Simulation summary

monoclinic C4H14I2CoN2O6 (P21/c) / r2SCAN (remark: doubtful) / hole mass (harmonic mean over directions): 4.561 m_e
tetragonal La2Pt2Pd4B (I4/mmm) / OFR2 / density of states within about 0.2 eV of the Fermi level: 0.436 states/eV per atom
tetragonal HfZrTaO6 (I4mm) / MACE-MPA-0 (machine-learned potential) / lowest optical phonon at the zone centre (negative if imaginary): 59.63 cm⁻¹
hexagonal Hf2TaB6 (P6/mmm) / r²SCAN-L / density of states within about 0.2 eV of the Fermi level: 0.195 states/eV per atom
WO3 (P6/mmm) / r²SCAN+rVV10 / volume: 10.6 Å³ per atom; vs observed: WO3 (P21/c): volume 13.22 Å³/atom (diffraction)
rhombohedral LaNiPd3In (R3m) / PBEsol / lowest optical phonon at the zone centre (negative if imaginary): 17.56 cm⁻¹
MgAgZn2Te4 (Ama2) / r²SCAN+SOC / calculated band gap: 0.00 eV
monoclinic C4H6N2Se3 (P21/c) / HSE06+D3 / mean distance from the Se site to its first shell of neighbours: 1.875 Å
tetragonal CaCuZnGe2 (I-4m2) / HSE12 / lowest optical phonon at the zone centre (negative if imaginary): 65.36 cm⁻¹
BeMg3S2Se2 (R3m) / r2SCAN / hole mass (harmonic mean over directions): 0.643 m_e
Ca3Ga2O6 (I4/mmm), +2% uniaxial strain along [100] / PET-OMat-S (machine-learned potential) / volume: 12.7 Å³ per atom
monoclinic LaIn2BiSe4 (P2/m) / MACE-MPA-0 (machine-learned potential) / lowest optical phonon at the zone centre (negative if imaginary): 25.38 cm⁻¹
tetragonal YTaGa (P4/nmm) / AM05 / formation energy: -0.37 eV per atom
orthorhombic Ca2CdO3 (Immm) / PBEsol / hole mass (harmonic mean over directions): 1.095 m_e / shear modulus (Hill average): 66.16 GPa / Young's modulus (Hill average): 168.4 GPa / Poisson's ratio (Hill average): 0.272 / longitudinal speed of sound in a polycrystal: 6.493 km/s
monoclinic C10H5F5Fe (P21/m), under 1 GPa / rVV10 / volume: 9.8 Å³ per atom; vs observed: C10H5F5Fe (P21/m) at ambient pressure: volume 10.81 Å³/atom (100 K, diffraction)
orthorhombic LaPtAlGe (Cmcm) / r2SCAN / density of states within about 0.2 eV of the Fermi level: 0.581 states/eV per atom